{"formula": "YTa3S6", "sg": "P6322", "case": "temperature: 900, bands: hse06, carriers: holes, doping: 19", "xc": "AMSET without the carriers' screening of phonons (r²SCAN's bands fitted to HSE06's, with spin-orbit coupling)", "thermoelectric power from AMSET for 10¹⁹ holes/cm³ at 900 K [μV/K]": 384, "p-type PF_max (AMSET, 900 K) [μW/(cm K²)]": 23.1, "p-type PF_max (AMSET, best axis, 900 K) [μW/(cm K²)]": 31.5, "AMSET p-type PF_best/PF_worst at 900 K and the optimal doping for the best axis": 5.8, "figure of merit zT at 900 K and optimal hole doping, using an assumed value of κ_l": 1.17}
{"formula": "tetragonal barium diselenide (BaSe₂)", "sg": "I4/mcm", "case": "temperature: 600, bands: hse06, carriers: electrons, doping: 19", "xc": "AMSET without the carriers' screening of phonons (r²SCAN's bands fitted to HSE06's, with spin-orbit coupling)", "AMSET-predicted Seebeck coefficient α at 600 K for 10¹⁹ cm⁻³ electron doping [μV/K]": -427, "maximum n-type power factor at 600 K (AMSET) [μW/(cm K²)]": 10.5, "n-type PF_max at 600 K (AMSET, best axis) [μW/(cm K²)]": 14.0, "AMSET n-type PF_best/PF_worst at 600 K and the optimal doping for the best axis": 4.0, "peak n-type ZT at 600 K with an assumed lattice thermal conductivity": 0.47}
{"formula": "orthorhombic LiSi₃As₃", "sg": "Cmc2₁", "xc": "r²SCAN+rVV10", "ΔH_f [eV/atom]": -0.2}
{"formula": "Os4AlSi3", "sg": "P4/mmm", "case": "(110) surface", "xc": "PBEsol", "surface energy γ [J/m²]": 2.3}
{"formula": "triclinic Na₇Ge₃Se₇", "sg": "P1̄", "xc": "r²SCAN+rVV10", "mean atomic volume [Å3/atom]": 25}
{"formula": "rhombohedral Au₃AsS₃", "sg": "R3c", "case": "temperature: 600, bands: hse06, carriers: electrons, doping: 19", "xc": "derived from AMSET without the carriers' screening of phonons (r²SCAN's bands fitted to HSE06's, with spin-orbit coupling), and from the phonons' Boltzmann equation (r²SCAN+rVV10)", "n-type zT_max at 600 K with κ_lat extrapolated from 300 K": 3.10}
{"formula": "HfTiN2", "sg": "P63/mmc", "case": "wavelength: 633, thickness: 10", "xc": "r²SCAN, for the best-conducting or the mean polarisation", "lowest plasmon energy (best-conducting or mean polarization) [eV]": 2.78}
{"formula": "BaRu2O8", "sg": "C2/m", "xc": "r2SCAN", "elastic shear modulus [GPa]": 12, "Young's modulus (Y) [GPa]": 31}
{"formula": "tetragonal LiZnInP₂", "sg": "P4̄m2", "xc": "HSE06", "ΔH_f [eV/atom]": -0.5}
{"formula": "rhombohedral barium orthoarsenate (Ba₃(AsO₄)₂)", "sg": "R3̄m", "case": "temperature: 900, bands: hse06, carriers: electrons, doping: 19", "xc": "phonons at Γ and the response to a field (r²SCAN)", "static permittivity entered in the AMSET transport calculation": 18.5, "effective polar optical phonon energy [meV]": 34}
{"formula": "monoclinic Ba₈AgP₅", "sg": "P2₁/m", "xc": "r²SCAN+rVV10", "ρ [g cm⁻³]": 4.41, "energy relative to competing phases [meV per atom]": 61, "cohesive energy of the solid [eV/atom]": 3.86}
{"formula": "monoclinic Au₂SbAsTe₂", "sg": "Cc", "case": "temperature: 600, bands: hse06, carriers: electrons, doping: 19", "xc": "AMSET without the carriers' screening of phonons (r²SCAN's bands fitted to HSE06's, with spin-orbit coupling)", "μ_e (AMSET, 600 K) [cm²/(V s)]": 590, "AMSET electron mobility along the second-best axis at 600 K [cm²/(V s)]": 483, "fraction of electron scattering due to polar phonons in the pure crystal at 600 K [%]": 75, "polar optical phonon scattering rate of electrons in the pure crystal at 600 K [per ps]": 9.1, "electron mobility at n = 10¹⁹ cm⁻³ and 600 K (AMSET) [cm²/(V s)]": 421, "electrical conductivity σ calculated with AMSET for 10¹⁹ cm⁻³ electron doping at 600 K [S/cm]": 676}
{"formula": "rhombohedral WBSe₃", "sg": "R3m", "xc": "r²SCAN+rVV10, from the elastic constants", "v_L (polycrystal) [km/s]": 3.71, "polycrystalline shear wave velocity v_s [km/s]": 2.28, "Θ_D (elastic) [K]": 239}
{"formula": "monoclinic Sr₂PH", "sg": "P2₁/c", "xc": "r²SCAN+rVV10", "ρ [g cm⁻³]": 3.51, "energy relative to competing phases [meV per atom]": 7, "cohesive energy of the solid [eV/atom]": 3.52}
{"formula": "cubic GaAl₃As₄", "sg": "P4̄3m", "xc": "strained cells' levels (r²SCAN, without spin-orbit coupling)", "hole deformation potential [eV]": 1.9}
{"formula": "trigonal iridium ditelluride", "xc": "optB86b-vdW", "ρ [g cm⁻³]": 10.10, "energy relative to competing phases [meV per atom]": 25, "DOS at the Fermi level [per eV per atom]": 0.61, "experiment": "density = 10.3 g/cm³ (X-ray density)"}
{"formula": "zinc-blende CdSe", "sg": "F-43m", "case": "temperature: 300", "xc": "r²SCAN+rVV10", "lattice thermal conductivity along the most conductive direction at 300 K (BTE, r2SCAN) [W/m-K]": 7.03, "isotopically pure average lattice thermal conductivity at 300 K (r2SCAN, BTE) [W/m-K]": 7.27, "four-phonon scattering fraction for heat-carrying modes at 300 K from the Boltzmann transport equation with r2SCAN [%]": 42.0, "r2SCAN BTE mean free path Λ_50 at 50% thermal conductivity accumulation at 300 K [nm]": 141.3, "lattice thermal conductivity κ_a at 300 K from r2SCAN BTE calculations [W/m-K]": 7.03, "component of the lattice thermal conductivity tensor along b at 300 K (DFT-r2SCAN, BTE) [W/m-K]": 7.03, "experiment": "CdSe (hexagonal, point group 6mm, P63mc): thermal conductivity = 6.2 W/(m K) (single crystal, in the basal plane, 293 K)"}
{"formula": "cubic K₂IrVO₆ (221) surface", "sg": "Fm3̄m", "xc": "r2SCAN", "remark": "perhaps lowered by a distortion", "surface energy γ [J/m²]": 0.5}
{"formula": "tetragonal Li₂Ti₂NiPdIn₂", "sg": "P4̄m2", "xc": "r2SCAN", "ρ [g cm⁻³]": 6.93, "energy relative to competing phases [meV per atom]": 31, "cohesive energy of the solid [eV/atom]": 3.69}
{"formula": "tetragonal K₂ZnSnSe₄", "sg": "I4̄2m", "xc": "r2SCAN", "net magnetization [Bohr magnetons per atom]": 0.0}
{"formula": "tetragonal gallium antimonate (GaSbO₄)", "sg": "I4₁md", "case": "temperature: 300", "xc": "HSE06", "BTE-predicted c-direction phonon thermal conductivity κ_ph at 300 K in HSE06 [W/m-K]": 28.37}
{"formula": "tetragonal YAu₂Be₂", "sg": "P4/nmm", "xc": "PBEsol", "net magnetization [Bohr magnetons per atom]": 0.0}
{"formula": "Be2SiO4", "sg": "I-42d", "xc": "HSE06", "calculated E_gap [eV]": 8.1, "experiment": "Be2SiO4 (R-3): band gap = 8.5 eV (single crystal, 300 K, estimate from VUV reflection and luminescence excitation spectra)"}
{"formula": "triclinic PbThMo₁₀Re₂Se₆S₁₀", "sg": "P1̄", "xc": "r2SCAN", "ΔH_f [eV/atom]": -0.9}